Computed values

crystal  space group  case  theory  remark  result  observed
ZrF4  Ccce  -  PBE+D3(BJ)  -  calculated smallest valence-to-conduction band gap at the same k-point 5.581 eV  -
HgAsNI$_{2}$  #38  -  rev-vdW-DF2  -  a-axis lattice constant 4.026 Å; unit cell dimension c 7.268 Å; volumetric mass density 5.565 g/cm^3; average nearest-neighbor distance ⟨d$_{NN}$⟩ 2.307 Å; shortest Hg–X distance (X in the first shell) 2.163 Å; distance from mercury to the furthest atom in its first coordination sphere 2.163 Å  -
L12 Ni3Fe  Pm-3m  -3% biaxial strain in the (001) plane  r2SCAN  -  net magnetic moment μ 1.31 μB/atom  unstrained Fe0.25Ni0.75 (Pm-3m): saturation moment per atom = 1.22 μB (single crystal, 300 K, atomically ordered, volume magnetization)
wurtzite GaP  -  uniaxially strained by +0.5% along [11$\bar{2}$0]  PBE  -  calculated smallest valence-to-conduction band gap at the same k-point 1.341 eV  GaP (P63mc): band gap = 2.19 eV (nanostructure, film, 10 K, photoluminescence excitation)
gallium aluminum nitride Ga$_{5}$AlN$_{6}$  #146  -  MACE-MPA-0 (machine-learned potential)  without LO-TO splitting  highest phonon wavenumber at q = 0 (without LO–TO splitting) 671 cm^-1  -
aluminum nitride AlN  #194  -  LDA  -  E$_{f}$ -1.43 eV per atom  AlN (P63mc): formation enthalpy = -75.6 kcal/mol (single crystal, 298.15 K, oxygen combustion calorimetry)
barium ruthenium vanadium oxide Ba$_{2}$RuVO$_{6}$  #123  uniaxially strained by +2% along [110]  PBE  -  mean ε$_{trans}$ -0.434 %  -
gallium sulfide GaS  -  two-dimensional (2D) nanosheet, uniaxially strained in-plane by -1.5%, normal to a shortest lattice vector  PBE+SOC  -  conduction band minimum below the vacuum level 3.80 eV  -
WGeSi  #107  under 3 GPa  PBEsol  -  density of states within about 0.2 eV of the Fermi energy 0.151 states/eV per atom; average v$_{F}$ 5.068 10⁵ m/s  -
Ga$_{2}$B$_{2}$N$_{3}$P  #156  -  r2SCAN+D3(BJ)  -  E$_{f}$ -0.15 eV per atom  -
SiO2  P6222  -  r2SCAN  -  calculated bandgap 6.29 eV  SiO2 (phase not stated): band gap = 9.0 eV (indirect)
Si  -  -  LDA  without LO-TO splitting  highest phonon wavenumber at q = 0 (without LO–TO splitting) 514 cm^-1  highest zone-centre phonon = 520.2 cm⁻¹ (diamond, single crystal, 298 K, Raman scattering)
magnesium nickel oxide MgNiO$_{2}$  #166  (0001) plane strained biaxially by -2.4%  PBEsol  -  largest atomic spin magnetic moment 1.512 Bohr magnetons; E$_{strained}$ − E$_{unstrained}$ 12.22 meV/atom; average in-plane stress (tensile positive) -9.067 GPa  -
hexagonal graphite (C)  -  ε$_{biax}$ = +3% in the (0001) plane, all other strains zero  rVV10  without LO-TO splitting  highest phonon wavenumber at q = 0 (without LO–TO splitting) 1331 cm^-1  unstrained C (graphite, P63/mmc): highest zone-centre phonon = 1588 cm⁻¹ (E2u intralayer mode, IR active, infrared reflectance)
potassium iridium molybdenum oxide K$_{2}$IrMoO$_{6}$  #123  -  r2SCAN  -  volume 12.0 Å³/atom  -
Cu3Ni3In2Sb2  Pmm2  on the lattice of Pd3Ni3In2Sb2  LAK  -  calculated bandgap 0.00 eV  -